potassium magnesium hydride K2MgH4 in I4/mmm / HSE06 hybrid DFT / volume: 15.6 Å^3/atom; vs experiment: volume = 15.82 Å³/atom (diffraction)
D03 WTa3 / PET-OMat-S (machine-learned potential) / volume: 17.6 Å^3/atom
strontium lead selenide SrPb4Se5 in Immm / HSE06 hybrid DFT / volume: 29.7 Å^3/atom
Ba2OHI in C2/m / r2SCAN+D3(BJ)-ATM / volume: 28.4 Å^3/atom
lanthanum lead oxide LaPbO in P4/nmm / TM / volume: 23.7 Å^3/atom
LiZnSc4Ni2 intermetallic in P4/mmm / PET-OMat-S (machine-learned potential) / volume: 17.6 Å^3/atom
ordered PdSe0.25S0.75 in P-1 / DFT (PBEsol) / volume: 17.5 Å^3/atom
ordered RbCl0.8I0.2 in I4/mmm / PET-OMat-S (machine-learned potential) / volume: 41.1 Å^3/atom
beta-Co2As2O7 in C2/m / r2SCAN meta-GGA / volume: 11.9 Å^3/atom; vs experiment: Co2As2O7 (P-1): volume = 11.81 Å³/atom (295 K, diffraction)
Ga2Te3Se2 in C2/m / HSE06+D3(BJ) / volume: 26.8 Å^3/atom
Ru5Si in P2/m / r2SCAN meta-GGA / volume: 13.5 Å^3/atom
ordered Ba0.5Sr0.25Ca0.25TiO3 in I4mm / r2SCAN+rVV10 / volume: 12.2 Å^3/atom
Cs2Zn2STe2 in C2/m / r2SCAN meta-GGA / volume: 34.3 Å^3/atom
ordered Ba0.5Sr0.25Ca0.25S in Cmmm / HSE06 hybrid DFT / volume: 29.4 Å^3/atom
ordered SrNiSn0.5Si1.5 in Cm / r2SCAN meta-GGA / volume: 19.7 Å^3/atom
ordered PbS0.25Te0.75 in P-1 / DFT (PBEsol) / volume: 31.1 Å^3/atom
NiPd3Cu2Sn2 in Pmmm / HSE06 hybrid DFT / volume: 14.9 Å^3/atom
Pb6STe4Se in Cm / DFT (PBEsol) / volume: 31.0 Å^3/atom
titanium palladium sulfide Ti2PdS6 in P-1 / HSE06+D3 / volume: 19.2 Å^3/atom
Au7Ag2 in P-31m / SevenNet-l3i5 (machine-learned potential) / volume: 18.1 Å^3/atom
KRuTeO6 in P312 / DFT (PBEsol) (remark: not the ground state) / volume: 15.5 Å^3/atom
Fe2Al intermetallic in I4/mmm / SevenNet-l3i5 (machine-learned potential) / volume: 12.3 Å^3/atom
PtNi3Cu2Al4 intermetallic in P3m1 / PET-OMat-S (machine-learned potential) / volume: 14.0 Å^3/atom
TiS5 in Cmcm / MACE-MPA-0+D3(BJ) (machine-learned potential) / volume: 20.5 Å^3/atom
GaAlS2Se in Cmc21 / r2SCAN+D3(BJ) / volume: 20.9 Å^3/atom
lead manganese bromide PbMn2Br6 in C2/m / DFT-LDA / volume: 27.6 Å^3/atom
NbMo2C3 in P-62c / SevenNet-l3i5 (machine-learned potential) / volume: 10.8 Å^3/atom
ordered In0.125Ga0.375Al0.5Sb0.5As0.5 in P1 / PET-OMAD-S (machine-learned potential) / volume: 26.4 Å^3/atom
ordered CaLi4As0.5P1.5 in Pm / DFT (PBEsol) / volume: 16.7 Å^3/atom
ZrTiSe6 in P-1 / r2SCAN+D3(BJ) / volume: 22.8 Å^3/atom
Hf3Fe intermetallic in Cmcm / SevenNet-0 (machine-learned potential) / volume: 19.5 Å^3/atom
In3AlPAs3 in Pmm2 / DFT (PBEsol) / volume: 26.0 Å^3/atom